First-principles data

formula, space group, system, functional, remark, result, expt.
CsSnCl2Br, P4/mmm, "+3% biaxial strain in the (001) plane, other dimensions held", DFT (PBEsol), -, theoretical smallest direct gap 0.734 eV, "unstrained CsSnCl2Br (alloy, Pm-3m): band gap = 2.42 eV (diffuse reflectance)"
rorisite (CaFCl), -, -, r²SCAN+D3(BJ), -, lowest optical phonon at the zone centre (negative if imaginary) 151.0 cm⁻¹; mean electronic relative permittivity 2.915; long-wavelength refractive index (mean over directions) 1.707; birefringence (extraordinary less ordinary index) -0.029, "refractive index = 1.668 (rorisite, at 589 nm, in the basal plane)"
tantalum arsenide (TaAs), #225, -, DFT (PBE), -, bulk modulus 156 GPa, -
CoAg₃Cu₂Sn₆, #164, "ε_[11-20] = +3%, uniaxial", DFT (PBEsol), -, volume 20.0 Å³/atom, -
ordered Mg₀.₅Zn₀.₅O, #115, under biaxial strain of -0.5% in the (001) plane, DFT-LDA, without LO-TO splitting, highest zone-center phonon 560 cm-1, -
ZnIn₂GeO₆, #187, -, MACE-MPA-0 (machine-learned potential), -, volume 12.5 Å³/atom, -
manganese niobate (MnNb₂O₆), #136, same cell size and shape as MgNb₂O₆, DFT (PBE), -, largest spin moment on one atom 4.524 μB, -
tantalum pentoxide (Ta₂O₅), #25, under biaxial strain of +1.6% in the (001) plane, DFT-LDA, -, electron effective mass 0.54 m_e, -
Ta₂W₂Mo₃, #12, under biaxial strain of -2.4% in the (001) plane, EAM (force field), -, "energy relative to the unstrained cell 26.28 meV/atom; mean in-plane stress, positive in tension -10.87 GPa", -
Al₃NP₂, #156, -, PET-OMat-S (machine-learned potential), -, lowest optical phonon at the zone centre (negative if imaginary) 90.25 cm⁻¹, -
La4MnFe3Si4, P-4m2, +1.5% biaxial strain in the (110) plane, DFT (PBEsol), -, lattice constant a 4.080 Å; lattice constant c 14.24 Å; density 6.240 g/cm³; mean distance to the nearest neighbour 2.553 Å; shortest distance from Fe to its first shell of neighbours 2.318 Å; longest distance from Fe to its first shell of neighbours 2.338 Å, -
Ag₂Cu₂Al₃, #107, under biaxial strain of -0.5% in the (001) plane, SevenNet-l3i5 (machine-learned potential), doubtful: it relaxed to a cell whose proportions differ from the given one's by over 8%, volume 15.2 Å³/atom, -
ordered Ba₀.₅Sr₀.₅HfO₃, #38, -, DFT (PBEsol), -, volume 14.0 Å³/atom, -
MoCrSb4, P2, -3% biaxial strain in the (010) plane, DFT (PBE), -, magnetic moment 0.00 μB/atom, -
TiCoCuAl, P4mm, +1.6% biaxial strain in the (001) plane, PET-OMat-S (machine-learned potential), -, "energy relative to the unstrained cell 2.341 meV/atom; mean in-plane stress, positive in tension 1.691 GPa", -
Ag3Zn3CdSn, Pmm2, -0.8% biaxial strain in the (100) plane, DFT (PBEsol), -, longest distance from Sn to its first shell of neighbours 3.336 Å; strain normal to the (100) plane 1.557 %, -